Task: estimate the r²SCAN result for Al2Mn4Ni5Be2Ge5O24 [P1, #1].
Answer: volume 10 Å³/atom

Task: estimate the r2SCAN+rVV10 result for orthorhombic vanadium pentoxide [Pmmn, #59].
Answer: volume 12 Å³/atom
In the lab, V2O5 (Pmmn) shows a volume of 12.80 Å³/atom (292 K, diffraction).

Task: estimate the r²SCAN result for MgSi2CN2 [Cc].
Answer: volume 11 Å³/atom

Q: What does r2SCAN+rVV10 give for BiLaSbO6 [P-1, #2]?
A: The volume is 14 Å³/atom.

Task: estimate the r2SCAN+rVV10 result for Li3As (lithium arsenide) [P63/mmc, #194].
Answer: volume 16 Å³/atom
In experiments on Li3As (P63/mmc), the volume is 16.27 Å³/atom (diffraction).

Task: estimate the r²SCAN result for SrSc2O2 [Pmmn].
Answer: volume 20 Å³/atom

Q: What does r2SCAN+rVV10 give for Ge2Se5 [P21/c, #14]?
A: The volume is 29 Å³/atom.

Q: What does r2SCAN+rVV10 give for CaLuAgTe3 [Pnma]?
A: The volume is 29 Å³/atom.

Q: What does rev-vdW-DF2 give for Cu(SCN)2 (copper(II) thiocyanate) [P-1, #2]?
A: The volume is 17 Å³/atom.
Measurements on it find a volume of 17.25 Å³/atom (300 K, diffraction).

Q: What does HSE06 give for TcWNa2O6 [P21/c, #14]?
A: The volume is 11 Å³/atom.

Task: estimate the r2SCAN+rVV10 result for SnGeN2 [I-42d].
Answer: volume 14 Å³/atom

Q: What does r²SCAN give for AlTiY2 [P4/nmm, #129]?
A: The volume is 26 Å³/atom.